r2SCAN run on Sn2B2O7 (C2/m) finished: average volume per atom = 9.8 Å^3/atom
r2SCAN run on Cs₄NNaPbS₃ (P2₁/c, monoclinic) finished: average volume per atom = 36.6 Å^3/atom
r2SCAN run on BSc (R-3m, rhombohedral) finished: average volume per atom = 13.8 Å^3/atom
r2SCAN run on La3Sn (Pm-3n) finished: average volume per atom = 33.8 Å^3/atom; vs expt.: La3Sn (Pm-3m): volume = 33.65 Å³/atom (diffraction)
r2SCAN run on Cu₂O₅PtRu (P2/m, monoclinic) finished: average volume per atom = 12.5 Å^3/atom
r2SCAN+rVV10 run on Bi2NiS5 (P1) finished: average volume per atom = 22.8 Å^3/atom
r2SCAN run on CuSi₃ (Pmma, orthorhombic) finished: average volume per atom = 17.5 Å^3/atom
r2SCAN+U run on InNiO₃ (P4/mbm, tetragonal) finished: average volume per atom = 10.2 Å^3/atom
r2SCAN+U+rVV10 run on MnWO3(SeO4) (P21/c) finished: average volume per atom = 12.7 Å^3/atom
r2SCAN run on Sr2ScO3 (Immm) finished: average volume per atom = 16.0 Å^3/atom
r2SCAN run on B17C5 (C2) finished: average volume per atom = 7.1 Å^3/atom
r2SCAN+rVV10 run on BiGaO2 (P-3) finished: average volume per atom = 16.4 Å^3/atom
r2SCAN run on CrRu₄V₃ (Im-3m, cubic) finished: average volume per atom = 13.4 Å^3/atom
r2SCAN run on Ga₂O₆TiZn (Cm, monoclinic), without spin polarization finished: average volume per atom = 10.4 Å^3/atom
r2SCAN+rVV10 run on AgCrSe₄V (P4₁22, tetragonal) finished: average volume per atom = 21.4 Å^3/atom
r2SCAN+rVV10 run on RuSTe (Pnma, orthorhombic) finished: average volume per atom = 20.1 Å^3/atom